Simulation summary

Q: What does r2SCAN+rVV10 give for tetragonal Ga2AuLa3 (P4/mmm, no. 123) (under biaxial strain of -0.75% in the (001) plane)?
A: The mean atomic volume is 26.3 Å³/atom.

Task: estimate the HSE06+D3(BJ) result for TiPt2S3Se3 (P3m1).
Answer: mean atomic volume 18.8 Å³/atom

Q: What does HSE06 give for trigonal Al2MgGe2 (P-3m1, no. 164)?
A: The mean atomic volume is 19.7 Å³/atom.

Task: estimate the rev-vdW-DF2 result for rhombohedral WNb2B6 (R-3m, no. 166).
Answer: mean atomic volume 9.1 Å³/atom

Q: What does BEEF-vdW give for Ni2AgSb (Fm-3m)?
A: The mean atomic volume is 15.2 Å³/atom.

Task: estimate the r2SCAN result for A15 Cr3Ge (under biaxial strain of -3% in the (111) plane).
Answer: mean atomic volume 11.3 Å³/atom

Task: estimate the PBEsol result for orthorhombic aluminium monosulfide (Pnnm, no. 58).
Answer: mean atomic volume 22.6 Å³/atom

Q: What does MACE-MPA-0 (machine-learned potential) give for orthorhombic Cr2Ti2CN (Imma, no. 74)?
A: The mean atomic volume is 10.6 Å³/atom.

Task: estimate the PET-MAD-S 1.6 (machine-learned potential) result for orthorhombic Al4CuPtZr2 (Amm2, no. 38).
Answer: mean atomic volume 16.7 Å³/atom

Q: What does r2SCAN give for monoclinic RuSrO4F (C2/m, no. 12)?
A: The mean atomic volume is 18.9 Å³/atom.

Task: estimate the PBEsol result for trigonal IrKS2 (P-3m1, no. 164).
Answer: mean atomic volume 19.9 Å³/atom

Q: What does r2SCAN give for orthorhombic SnHgAg2S2Se2 (Fmm2, no. 42) (under biaxial strain of -1.2% in the (001) plane)?
A: The mean atomic volume is 26.2 Å³/atom.

Q: What does PET-OMat-S (machine-learned potential) give for tetragonal VNbTi4Si4 (P4/m, no. 83)?
A: The mean atomic volume is 15.1 Å³/atom.

Task: estimate the HSE06 result for Cd2Zn (C2/m).
Answer: mean atomic volume 20.3 Å³/atom

Task: estimate the r2SCAN result for CdZn3SSe3 (P3m1).
Answer: mean atomic volume 23.3 Å³/atom

Task: estimate the PBEsol result for trigonal IrLaBa (P3m1, no. 156).
Answer: mean atomic volume 36.5 Å³/atom

Task: estimate the r2SCAN+rVV10 result for C15b Ni5Hf.
Answer: mean atomic volume 12.0 Å³/atom

Task: estimate the PBEsol result for monoclinic CdAsS2Br (C2/m, no. 12).
Answer: mean atomic volume 22.7 Å³/atom

Q: What does r2SCAN give for h-magnesium monoxide (at p = 8 GPa)?
A: The mean atomic volume is 10.4 Å³/atom.
Experimentally, MgO (Fm-3m) at ambient pressure has a volume of 9.31 Å³/atom (296 K, diffraction).

Task: estimate the rVV10 result for trigonal Zr2SSeTe2 (P3m1, no. 156) (uniaxial strain ε = +0.8% along [11-20]).
Answer: mean atomic volume 27.8 Å³/atom

Q: What does HSE06 give for orthorhombic AuZr (Cmcm, no. 63)?
A: The mean atomic volume is 20.3 Å³/atom.

Task: estimate the PBEsol result for monoclinic Nb3TaB4 (Cm, no. 8).
Answer: mean atomic volume 11.2 Å³/atom

Q: What does vdW-DF-cx give for orthorhombic calcium dioxide (Immm, no. 71)?
A: The mean atomic volume is 12.7 Å³/atom.

Task: estimate the LDA result for orthorhombic Ca2RbCl5 (Immm, no. 71) (at p = 4.5 GPa).
Answer: mean atomic volume 22.5 Å³/atom

Task: estimate the PET-OMat-S (machine-learned potential) result for tetragonal Ru2CaP2 (I4/mmm, no. 139).
Answer: mean atomic volume 16.3 Å³/atom

Task: estimate the GFN1-xTB (tight binding) result for InAl3NAs3 (P3m1).
Answer: mean atomic volume 20.1 Å³/atom

Q: What does r2SCAN give for tetragonal AsVO4 (I41/amd, no. 141)?
A: The mean atomic volume is 11.9 Å³/atom.

Task: estimate the PBEsol result for orthorhombic ZnBa (Cmcm, no. 63).
Answer: mean atomic volume 32.9 Å³/atom

Task: estimate the MACE-MPA-0 (machine-learned potential) result for rhombohedral MgB2GeO6 (R-3, no. 148) (under biaxial strain of +3% in the (11-20) plane).
Answer: mean atomic volume 9.4 Å³/atom

Q: What does r2SCAN give for Mg2Cd3S5 (R3m) (+0.75% biaxial strain in the (0001) plane)?
A: The mean atomic volume is 24.5 Å³/atom.

Task: estimate the HSE06 result for Hg3AsClI2 (Pm).
Answer: mean atomic volume 36.0 Å³/atom

Task: estimate the PBEsol result for monoclinic AlGaB2N4 (Pm, no. 6) (under biaxial strain of -3% in the (010) plane).
Answer: mean atomic volume 7.8 Å³/atom